DFT results

gas-phase elimination of atomic nitrogen from HCN⁺ yielding CH⁺, parent molecule: hydrogen cyanide
functional: ωB97M-V//ωB97X-D3(BJ)
remark: not checked against measurements
E_diss at 0 K: 6.94 eV

aqueous half-reaction [MoO3Cl]⁻ + 2 H2O + H⁺ + e⁻ ⇌ [MoOCl(OH)3(H2O)]⁻
functional: ωB97M-V/C-PCM//B3LYP-D4 with no outer waters
remark: the same calculation in ωB97M-V/SMD missed its lab check
E°_red (vs. SHE): 0.14 V

hexafluorobutadiene adsorbed on Ru(0001), with a full layer of H in fcc hollows, coverage 0.99 per nm², intact
functional: r²SCAN+rVV10
remark: not checked against measurements; at best metastable, as a reacted form is lower in r2SCAN+rVV10
adsorption energy E_ads (negative = exothermic): -0.60 eV

TaSi2 (P6422), (10-12) surface, outer planes as cut: Si/Si2/Si/TaSi at depths of 0.0/0.5/0.9/1.3 Å
functional: RPBE//rev-vdW-DF2
remark: not checked against measurements
E_vac − EF: 4.84 eV
experimental value: TaSi2 (P6422): work function 4.75 eV

conversion of adsorbed RhCl(PF3)2 and adsorbed AlI2 into adsorbed Rh(PF3)2 and adsorbed AlClI2 on Al/Rh-terminated RhAl(110)
functional: rev-vdW-DF2
remark: this method missed its lab check; a pose with a barely broken bond is lower; only an estimate, as no saddle converged; the top lies below the separated reactants or products
activation barrier with respect to the separately adsorbed reactants: -0.35 eV

amorphous InGaZnO4, O atom (neighbours Ga at 1.89 Å (which has 4 O), Zn at 2.01 Å (4 O), Zn at 2.11 Å (4 O), In at 2.17 Å (5 O); 2.4 Å from the defect) at an O vacancy holding one H (charge +1; as H on metal; the missing O was bonded to 2 In and 1 Zn; nearest metals In at 2.1 Å, In at 2.1 Å, Zn at 2.3 Å, Ga at 2.9 Å and Zn at 3.1 Å)
functional: DFT (r2SCAN)
remark: such values missed their lab check; a learned potential made the glass; the structure isn't a minimum in HSE06
¹⁷O quadrupolar coupling constant C_Q: -1.51 MHz
asymmetry parameter η of the electric field gradient tensor: 0.73

surface reaction PF(ads) → F(ads) + P(ads) on Rh(111)
functional: harmonic transition-state theory on RPBE//rev-vdW-DF2
log10 of the rate constant of the forward reaction in s⁻¹ at 200 °C: 1.8
log10 of the rate constant of the forward reaction in s⁻¹ at 300 °C: 3.7
log10 of the rate constant of the forward reaction in s⁻¹ at 400 °C: 5.1
log10 kb (s⁻¹ per site, unit coverages) at 300 °C: 9.3

Ni + In system (two neutral atoms in free space), lowest electronic state found, positive if the In end is positive
functional: scalar-relativistic r²SCAN
dipole moment with the atoms 2.2 Å apart: 0.20 D